monoclinic Sc5AlN6 [C2/m] / SevenNet-0+D3(BJ) (machine-learned potential) (remark: without LO-TO splitting) / highest-frequency Γ mode without LO–TO splitting 745 1/cm
tetragonal NiSi [P4/mmm] / PBEsol (remark: without LO-TO splitting) / highest-frequency Γ mode without LO–TO splitting 271 1/cm [experimental value: NiSi (Pnma): highest zone-centre phonon 398 cm⁻¹ (film, Raman scattering at room temperature)]
tetragonal Pb3ZrTi2O9 [P4mm] / SevenNet-l3i5 (machine-learned potential) (remark: without LO-TO splitting) / highest-frequency Γ mode without LO–TO splitting 895 1/cm
NbMo [Cmmm], -2% biaxial strain in the (001) plane / MACE-MPA-0 (machine-learned potential) (remark: without LO-TO splitting) / highest-frequency Γ mode without LO–TO splitting 228 1/cm
rhombohedral InAlO3 [R3c] / PBE (remark: without LO-TO splitting) / highest-frequency Γ mode without LO–TO splitting 656 1/cm
tetragonal Ti2CSe2 [I4/mmm], using the Ti2CS2 cell parameters / r²SCAN+rVV10 (remark: without LO-TO splitting) / highest-frequency Γ mode without LO–TO splitting 578 1/cm
rock salt VC, (001) biaxial strain, ε = +2% / GFN1-xTB (tight binding) (remark: without LO-TO splitting) / highest-frequency Γ mode without LO–TO splitting 466 1/cm
Li3Ag [Fm-3m] / r²SCAN+D4 (remark: doubtful; without LO-TO splitting) / highest-frequency Γ mode without LO–TO splitting 308 1/cm
Cd3Zn5S8 [P3m1] / SevenNet-l3i5 (machine-learned potential) (remark: without LO-TO splitting) / highest-frequency Γ mode without LO–TO splitting 314 1/cm
orthorhombic GaAl2P3 [Imm2], using the GaAl2As3 cell parameters / PET-MAD-S 1.6 (machine-learned potential) (remark: without LO-TO splitting) / highest-frequency Γ mode without LO–TO splitting 379 1/cm
tetragonal Zr2Ni [I4/mcm] / MACE-MPA-0 (machine-learned potential) (remark: without LO-TO splitting) / highest-frequency Γ mode without LO–TO splitting 174 1/cm
tetragonal Fe2PtCo [I4/mmm] / SevenNet-0 (machine-learned potential) (remark: without LO-TO splitting) / highest-frequency Γ mode without LO–TO splitting 211 1/cm
HfSe2, sheet / PBEsol (remark: without LO-TO splitting) / highest-frequency Γ mode without LO–TO splitting 227 1/cm
Ge7C [P3m1] / PET-OMat-S (machine-learned potential) (remark: without LO-TO splitting) / highest-frequency Γ mode without LO–TO splitting 575 1/cm
MoSSe, atomically thin sheet, biaxially strained in plane by +2% / r2SCAN (remark: without LO-TO splitting) / highest-frequency Γ mode without LO–TO splitting 432 1/cm
monoclinic Li2VNiS4 [C2/m] / SevenNet-0 (machine-learned potential) (remark: without LO-TO splitting) / highest-frequency Γ mode without LO–TO splitting 306 1/cm
PtAl2 [I4/mmm], -2% biaxial strain in the (001) plane / PET-OMat-S (machine-learned potential) (remark: without LO-TO splitting) / highest-frequency Γ mode without LO–TO splitting 423 1/cm
SnGe [F-43m] / LDA (remark: without LO-TO splitting) / highest-frequency Γ mode without LO–TO splitting 232 1/cm
trigonal ordered ZnSe0.5Te0.5 [P3m1], at a pressure of 6 GPa / Stillinger-Weber (force field) (remark: without LO-TO splitting) / highest-frequency Γ mode without LO–TO splitting 335 1/cm
rhombohedral ordered Sc0.5In0.25Al0.25N [R-3m], +1% [0001] uniaxial strain / PBEsol (remark: without LO-TO splitting) / highest-frequency Γ mode without LO–TO splitting 668 1/cm
cubic K2AuBiI6 [Fm-3m] / PET-OMAD-S (machine-learned potential) (remark: without LO-TO splitting) / highest-frequency Γ mode without LO–TO splitting 135 1/cm
orthorhombic KNaAgI3 [Pmm2] / PBEsol (remark: without LO-TO splitting) / highest-frequency Γ mode without LO–TO splitting 192 1/cm
rock-salt VN [Fm-3m] / GFN1-xTB (tight binding) (remark: without LO-TO splitting) / highest-frequency Γ mode without LO–TO splitting 351 1/cm
trigonal KZnLaH6 [P3m1] / MACE-MPA-0 (machine-learned potential) (remark: without LO-TO splitting) / highest-frequency Γ mode without LO–TO splitting 1291 1/cm
CuPt-ordered In0.5Ga0.5Sb [R3m] / PET-MAD-S 1.6 (machine-learned potential) (remark: without LO-TO splitting) / highest-frequency Γ mode without LO–TO splitting 204 1/cm
WC-type NbN [P-6m2], (0001) biaxial strain, ε = +1% / optB88-vdW (remark: without LO-TO splitting) / highest-frequency Γ mode without LO–TO splitting 522 1/cm
tetragonal CuCo7 [P4/mmm] / SevenNet-l3i5 (machine-learned potential) (remark: without LO-TO splitting) / highest-frequency Γ mode without LO–TO splitting 246 1/cm
tetrataenite (FeNi), -2% [110] uniaxial strain / PET-OMat-S (machine-learned potential) (remark: without LO-TO splitting) / highest-frequency Γ mode without LO–TO splitting 286 1/cm
trigonal ordered Ga0.5Al0.5N [P3m1], using the InAlN2 cell parameters / SevenNet-0 (machine-learned potential) (remark: without LO-TO splitting) / highest-frequency Γ mode without LO–TO splitting 561 1/cm
orthorhombic MoPd2Co3Si3 [Amm2] / MACE-MPA-0 (machine-learned potential) (remark: without LO-TO splitting) / highest-frequency Γ mode without LO–TO splitting 357 1/cm
monoclinic ordered Ge0.125Si0.875 [Cm], at a pressure of 2 GPa / PET-MAD-S 1.6 (machine-learned potential) (remark: without LO-TO splitting) / highest-frequency Γ mode without LO–TO splitting 516 1/cm
SrCu2P2O6 [I4/mcm] / MACE-MPA-0 (machine-learned potential) (remark: without LO-TO splitting) / highest-frequency Γ mode without LO–TO splitting 984 1/cm